Computed values

| Crystal | Symmetry | Case | Functional | Remark | Result | experiment |
|---|---|---|---|---|---|---|
| As1 Cu1 N2 | I-42d, #122 | (110) facet, 6.4 Å thick | LDA | - | mean nearest-neighbour (NN) spacing 1.820 Å; separation of the film's two opposite outermost atomic planes 5.225 Å; minimum nearest-neighbour distance 1.786 Å | - |
| Pd1 S3 Se3 Ta2 | Cm, #8 | two-dimensional structure, 1-layer slab | PBE+D3(BJ) | - | cleavage energy Ecl 0.53 J/m^2 | - |
| Al1 In1 O6 Zn3 | R3m, #160 | neutral oxygen vacancy (site 6 of 6), 33-atom cell, chemical potentials of the pure elements | LDA | doubtful: it includes the strain energy of another functional's geometry | energy of formation 4.79 eV | - |
| Co2 Mn1 Ni1 | Pmm2, #25 | - | PBE | - | volume 11.1 Å3/atom | - |
| F4 Li1 Sc1 | C2/m, #12 | - | SevenNet-0 (machine-learned potential) | - | volume 11.5 Å3/atom | - |
| Al1 Na1 Si1 | P4/nmm, #129 | (100) facet, 12.3 Å thick | PBEsol | - | specific surface energy 0.68 J/m^2 | - |
| Al2 In1 O6 Sc1 | P21/c, #14 | (010) facet, 7.7 Å thick | r2SCAN | doubtful: it includes the strain energy of another functional's geometry | specific surface energy 1.30 J/m^2 | - |
| Al2 Cu1 Ni1 | P4/mmm, #123 | neutral aluminum-on-nickel antisite defect, 32-atom supercell | PBE | - | DOS near EF (about ±0.4 eV) 0.235 states/eV per atom | - |
| AlSb | F-43m | neutral Sb vacancy, 54-atom cell | r2SCAN | doubtful: the moment doesn't fit the electron count, so bands are partly filled on this k-mesh | total spin magnetic moment of the cell 0.750 μB; max. atomic spin moment ms 0.059 μB | - |
| Cu3 Rh1 | Pm-3m, #221 | - | PBEsol | - | enthalpy of mixing ΔH_mix with respect to pure Fm-3m rhodium and Fm-3m copper 57.99 meV atom⁻¹; isotropic Poisson ratio (VRH) 0.381; longitudinal sound velocity vl (polycrystalline) 5.051 km/s; transverse sound velocity vt of the polycrystalline aggregate 2.215 km/s; Debye temperature (elastic) 325.3 K | - |
| stannite Cu2CdGeSe4 | I-42m | - | PBEsol | - | volume 22.7 Å3/atom | - |
| Ga1 Pd2 | Pnma, #62 | (010) facet, 8.2 Å thick | PBE | - | specific surface energy 1.34 J/m^2 | - |
| Pb1 Se1 Sn1 Te1 | R3m, #160 | (11-20) facet, 8.9 Å thick | LAK | - | E_vac − E_CBM 3.61 eV | - |
| In2O3 | C2/c | (001) surface, 7.9 Å film | PBEsol | - | E_vac − E_CBM 4.98 eV | In2O3 (Ia-3): electron affinity = 4.3 eV |
| hexagonal close-packed Re | - | (11-20) facet, 5.5 Å thick | MACE-MPA-0 (machine-learned potential) | - | specific surface energy 3.19 J/m^2 | - |
| Pt1 Ru1 | P-6m2, #187 | (11-20) facet, 6.8 Å thick | r2SCAN | - | DOS near EF (about ±0.2 eV) 1.427 states/eV per atom | - |
| wurtzite ZnO | P63mc, #186 | (10-10) facet, 5.6 Å thick | PBE | doubtful: it includes the strain energy of another functional's geometry | specific surface energy 0.84 J/m^2 | - |
| Ge1 Si1 W1 | Cm, #8 | bismuth dopant on a silicon site (next to 5 Ge and 5 W), site fraction 1/12 | r2SCAN | - | DOS near EF (about ±0.4 eV) 0.183 states/eV per atom | - |
| ordered Cd0.5Zn0.5Se | P3m1, #156 | - | rev-vdW-DF2 | - | calculated energy gap 0.57 eV | Cd0.5Zn0.5Se (alloy, F-43m): band gap = 2.1 eV (experimental value quoted from Adachi's 2009 compilation) |
| rhombohedral GeSe | - | (11-20) facet, 21.5 Å thick | LDA | doubtful: it includes the strain energy of another functional's geometry | specific surface energy 0.48 J/m^2 | - |
| Br1 Cl3 K2 Pd1 | Amm2, #38 | - | PBEsol | - | static dielectric constant ε0 5.4 | - |
| epsilon-InSe | P-6m2 | sheet, 2 layers | PBE+D3 | - | E_vac − E_CBM 4.71 eV | InSe (layered, R3m): electron affinity = 4.45 eV (few layers) |
| zircon-type YAsO4 | I41/amd, #141 | - | LDA | - | bulk modulus B 148 GPa | bulk modulus = 142 GPa (zircon, powder, 300 K, high-pressure XRD) |
| ordered Ta0.5Nb0.5N | P-6m2, #187 | - | PBEsol | without LO-TO splitting | highest phonon wavenumber at q = 0 (without LO–TO splitting) 664 cm⁻¹ | - |